[BEEF-vdW] CaInZn3 in Fmm2: calculated E_gap = 0.0 eV
[HSE06 hybrid DFT] AgMgPdPt in Pmmm, neutral Ag on the Pt site, 32-site supercell: electronic density of states near the Fermi level (within about 0.4 eV) = 0.253 states/eV per atom
[r2SCAN meta-GGA] Ag2Sn in I4/mmm, (100) slab, film 9.1 angstroms in thickness: surface energy per unit area = 0.7 J/m²
[rMS-RPBEl] Ir2Co2PtAl5 in C2/m: electronic density of states near the Fermi level (within about 0.4 eV) = 0.347 states/eV per atom
[rVV10] SiSe2 in P21/c, I substituting for Se (site 2 of 4), 1 in 16: calculated widest gap in the density of states around EF = 1.221 eV, calculated energy gap between occupied and unoccupied states = 0.000 eV; vs lab value: undoped SiSe2 (phase not stated): band gap 2.4 eV
[rSCAN] Ba2O8SrV2 in R-3m, neutral O-site vacancy (2-fold site), 26-atom cell, chemical potentials of the pure elements (remark: doubtful: it includes the strain energy of another functional's geometry): ΔEf = 5.4 eV
[MVS] CrInPd6 in P4/mmm, neutral In on the Cr site, 32-site supercell: electronic density of states near the Fermi level (within about 0.4 eV) = 0.816 states/eV per atom, near-EF spin polarization = 10.33 %, net magnetic moment of the simulation cell (spin only) = 3.38 Bohr magnetons, highest spin moment of any atom = 3.529 Bohr magnetons
[HSE06 hybrid DFT] CrMn2Si in Fm-3m, Co incorporated on the Mn sublattice, 1 out of 16: ΔE_sub = -1.0 eV
[DFT (PBEsol)] C3Nb2Ta2 in R-3m, (10-11) slab, film 10.7 angstroms in thickness (remark: doubtful: the cells may differ in a second way, such as a distortion that only some of them made, so their differences needn't come from the stated change): surface energy per unit area = 3.3 J/m²
[r2SCAN meta-GGA] ordered Mg0.4Cd0.2Zn0.4Se in Imm2, Sb incorporated on the Se sublattice (next to 3 Mg and 1 Zn), 10% Sb-doped: mean distance between the dopant and its 4 nearest neighbours = 2.735 Å, volumetric strain based on volume per atom = 2.645 %
[vdW-DF] InSbSn2Te5 in P2_1, Cd incorporated on the Sb sublattice, 1 out of 4 (remark: doubtful: it includes the strain energy of another functional's geometry): ΔE_sub = 0.0 eV
[vdW-DF2] TiSn3S6Se2 in R-3m, Te substituting for Se, 1 in 4 (remark: doubtful: it includes the strain energy of another functional's geometry): ΔE_sub = 0.4 eV
[DFT-LDA] K2Mg2O7Si2 in P-31m, (10-10) slab, film 13.2 angstroms in thickness: CBM depth below vacuum = 0.3 eV
[MS0] La4Si3 in I-43d, Ca incorporated on the La sublattice, 12.5% Ca-doped: electronic density of states near the Fermi level (within about 0.4 eV) = 0.641 states/eV per atom
[DFT (PBEsol)] F6LaNaSr in P3, O incorporated on the F sublattice (next to 8 F, 1 La, 1 Na and 2 Sr), 16.7% O-doped: net magnetic moment of the simulation cell (spin only) = 1 Bohr magnetons, highest spin moment of any atom = 0.872 Bohr magnetons
[r2SCAN+rVV10] HfTe4 in P4/mcc, (110) surface, 13.8 Å film: calculated E_gap = 0.0 eV
[LMBJ] Zn4P6N12Se in I-43m, neutral N vacancy, 46-atom cell: net magnetic moment of the simulation cell (spin only) = 1 Bohr magnetons, highest spin moment of any atom = 0.240 Bohr magnetons
[DFT (PBEsol)] Se3Sn2Sr in P-3m1, (10-10) slab, film 11.1 angstroms in thickness: ionization potential (IP) = 4.8 eV
[r2SCAN+SOC] NiSn2 in Fm-3m, neutral Sn-on-Ni antisite, 24-atom cell, Sn-rich (remark: doubtful): ΔEf = 2.7 eV
[r2SCAN meta-GGA] GeIn2MgO6 in R3, neutral Mg-site vacancy, 40-site supercell: average nearest-neighbor outward relaxation at the defect site = 0.108 Å, largest atomic shift in the host crystal = 0.253 Å
[r2SCAN meta-GGA] Nb2Ru in I4/mmm, (001) slab, film 9.6 angstroms in thickness: average nearest-neighbour interatomic distance = 2.694 Å, geometric slab thickness excluding atomic radii = 7.741 Å, shortest interatomic distance = 2.658 Å
[r2SCAN meta-GGA] Mg6Ir2Ag in P-3m1, (11-20) surface, 9.1 Å film: surface energy per unit area = 1.1 J/m²
[r2SCAN+D3(BJ)-ATM] SrTa2O6 (strontium metatantalate) in P-31m: cell volume per atom = 14 Å3/atom; vs lab value: SrTa2O6 (Pnma): volume 13.12 Å³/atom (diffraction)
[HSE06 hybrid DFT] Cs2SnTe4Zn in I-42m, (100) slab, film 13.5 angstroms in thickness: calculated E_gap = 2.0 eV